Simulation summary

Nb2TiMoSe8 (Pmm2) | r2SCAN+D3(BJ) | cell volume per atom 21.7 A^3/atom
C2H4Sb4 (Cc), at 3 GPa | PET-MAD-S 1.6+D3(BJ) (machine-learned potential) | cell volume per atom 15.8 A^3/atom
Zn4SbP3Br4 (Cm, #8) | PET-OMAD-S+D3(BJ) (machine-learned potential) | cell volume per atom 23.8 A^3/atom
TiMoCo6 (P-6m2, #187), -1% biaxial strain in the (0001) plane | EAM (force field) | cell volume per atom 12.2 A^3/atom
BaMgAu (P4/nmm, #129) | DFT (PBEsol) | cell volume per atom 28.7 A^3/atom
La3IrNi2Pb3 (P-62m) | PET-MAD-S 1.6 (machine-learned potential) | cell volume per atom 23.9 A^3/atom
Na4ZnP2 (R-3m, #166) | PET-MAD-S 1.6+D3(BJ) (machine-learned potential) | cell volume per atom 23.9 A^3/atom
WHfS2Te2 (P-3m1, #164) | r2SCAN+D3(BJ) | cell volume per atom 22.2 A^3/atom
BaAu2P4 (Fddd, #70), at 6 GPa | r2SCAN meta-GGA | cell volume per atom 20.8 A^3/atom [measured: BaAu2P4 (Fddd) at ambient pressure: volume 22.54 Å³/atom (293 K, diffraction)]
Zr3Pd5 (P4/mmm, #123) | PET-OMat-S (machine-learned potential) | cell volume per atom 17.8 A^3/atom
LiGaSe2 (I-42d, #122) | r2SCAN meta-GGA | cell volume per atom 23.3 A^3/atom [measured: LiGaSe2 (Pna21): volume 22.98 Å³/atom (diffraction)]
MgBe2Zn2S5 (R3m, #160), -1% biaxial strain in the (10-10) plane | r2SCAN meta-GGA | cell volume per atom 17.9 A^3/atom
Al2Ni (I4/mcm) | OFR2 | cell volume per atom 13.5 A^3/atom
CHCl3 (P6_3, #173), at 3 GPa | HSE06+D3 | cell volume per atom 17.5 A^3/atom
PtPdAuGa (P4mm, #99) | HSE06 hybrid DFT | cell volume per atom 15.4 A^3/atom
NbWRu2Ni4Si10 (C2), at 4.5 GPa | SevenNet-0 (machine-learned potential) | cell volume per atom 14.0 A^3/atom
B1 AmP | HSE06 hybrid DFT | cell volume per atom 24.4 A^3/atom [measured: volume 23.29 Å³/atom (diffraction)]
SrAg2Al3 (P6/mmm, #191) | PBEsol+D3(BJ) | cell volume per atom 19.0 A^3/atom
SiP (R3m, #160) | HSE06+D3(BJ) | cell volume per atom 19.2 A^3/atom [measured: SiP (Cmc21): volume 20.64 Å³/atom (293 K, diffraction)]
NaLi2Y3S6 (C2/m) | vdW-DF-cx | cell volume per atom 20.8 A^3/atom
Ba4AsTe2Br (I4/mmm, #139) | r2SCAN meta-GGA | cell volume per atom 41.7 A^3/atom
Ta6FeAl2 (P-62m, #189) | MACE-MPA-0 (machine-learned potential) | cell volume per atom 16.5 A^3/atom
C6H4ClNO2 (P-1, #2) | r2SCAN+D3(BJ) | cell volume per atom 10.8 A^3/atom [measured: volume 11.04 Å³/atom (90 K, diffraction)]
Lu2TaN3O (Immm, #71) | BEEF-vdW | cell volume per atom 13.6 A^3/atom